| formula | space group | system | theory | remark | result | experiment |
|---|---|---|---|---|---|---|
| hexagonal Y₂InGaO₆ | P6̄m2, #187 | - | MACE-MPA-0 (machine-learned potential) | without LO-TO splitting | maximum zone-center phonon frequency (no LO-TO splitting) 689 cm⁻¹ | - |
| monoclinic PbWS₂Se₂ | P2/m, #10 | uniaxially strained by +0.8% along [001] | rev-vdW-DF2 | - | energy relative to the unstrained structure 0.375 meV atom⁻¹; applied uniaxial stress (σ > 0 for tension) 0.519 GPa | - |
| L12 FeNi₃ | Pm3̄m, #221 | - | PBE | - | net magnetic moment μ 1.18 μB per atom | saturation moment per atom = 1.183 μB (magnetic induction) |
| orthorhombic MgZnSn₄O₁₀ | Amm2, #38 | under biaxial strain of +2% in the (001) plane | rigid-ion Morse (force field) | - | energy relative to the unstrained structure 9.592 meV atom⁻¹; average of the two in-plane principal stresses (tension taken as positive) 5.755 GPa | - |